Formula; Space group; System; Method; Result; measured
MgCd2ZnSe4; P3m1; -; PET-MAD-S 1.6 (machine-learned potential); "C44 15.74 GPa; Poisson's ratio ν_H in the Hill approximation 0.337; longitudinal wave speed c_L in a polycrystal 3.899 km s⁻¹; polycrystalline transverse sound velocity 1.934 km s⁻¹; θ_D^el 216.3 K"; -
rhombohedral In3Al2P3As2; No. 160; -; GGA-PBEsol; "polycrystalline transverse sound velocity 2.795 km s⁻¹; θ_D^el 320.2 K"; -
orthorhombic Ta-Nb-Ag compound TaNbAg3; No. 63; -; r²SCAN; "theoretical density 11.48 g/cm^3; mean distance to the closest neighbouring atom 2.826 Å; cell parameter a 3.999 Å; cell length b 21.63 Å; c 3.995 Å; average Ag-site bond length (12 nearest neighbors) 2.903 Å"; -
tetragonal In2TeN; No. 123; -; GGA-PBEsol; "mean density of states in a window of roughly ±0.4 eV centred on E_F 0.285 states/eV per atom; isotropic shear modulus μ (Hill approximation) 35.78 GPa; VRH-averaged elastic modulus E 91.43 GPa; highest zone-center phonon frequency of the computed cell 216.6 cm⁻¹; Poisson's ratio ν_H in the Hill approximation 0.278; longitudinal wave speed c_L in a polycrystal 4.065 km s⁻¹"; -
CsCl-type KH; No. 221; -; r²SCAN; volume per atom 19 Å3/atom; KH (Fm-3m): volume = 23.15 Å³/atom (diffraction)
tetragonal Zr-W-Pt compound Zr6WPt; No. 139; -; MACE-MPA-0 (machine-learned potential); "isotropic shear modulus μ (Hill approximation) 41.31 GPa; VRH-averaged elastic modulus E 111.8 GPa; C11 181.6 GPa; C12 105.3 GPa; C13 111.5 GPa; C33 137.8 GPa"; -
tetragonal In-Zn compound InZn; No. 141; -; HSE; volume per atom 21 Å3/atom; -
monoclinic barium strontium telluride BaSr4Te5; No. 12; -; GGA-PBEsol; static dielectric constant ε_0 12; -
monoclinic molybdenum bromide MoBr3; No. 12; -; r²SCAN; largest atomic spin magnetic moment 2.312 μ_B; -
trigonal V2PtS4Se2; No. 156; -; r²SCAN+D3(BJ); "theoretical density 5.683 g/cm^3; mean distance to the closest neighbouring atom 2.405 Å; cell parameter a 3.434 Å; c 16.68 Å; average V-site bond length (6 nearest neighbors) 2.421 Å"; -
tetragonal Mg-Pd-Ga compound MgPd2Ga; No. 123; -; SCAN; "mean density of states in a window of roughly ±0.2 eV centred on E_F 0.436 states/eV per atom; mean Fermi velocity ⟨v_F⟩ 6.526 10⁵ m/s"; -
trigonal strontium lanthanum zinc silicide SrLaZn2Si2; No. 164; -; MACE-MPA-0 (machine-learned potential); "isotropic shear modulus μ (Hill approximation) 40.46 GPa; VRH-averaged elastic modulus E 97.92 GPa; C11 131.6 GPa; C12 26.14 GPa; C13 30.54 GPa; C33 80.45 GPa"; -
tetragonal Mg5OTe4; No. 119; -; r²SCAN50; computed VBM–CBM gap 5.5 eV; -
rhombohedral indium titanium carbide InTi2C; No. 160; -; PET-OMat-S (machine-learned potential); minimum optical phonon frequency ω_min at the Γ point (imaginary modes negative) 86.50 cm⁻¹; -
orthorhombic MgSn2S2Se; No. 71; -; SCAN0; computed VBM–CBM gap 1.2 eV; -
GaBNP; P3m1; -3% biaxial strain in the (10-10) plane; PET-OMat-S (machine-learned potential); "elastic strain energy 28.12 meV per atom; average in-plane stress (tensile positive) -12.90 GPa"; -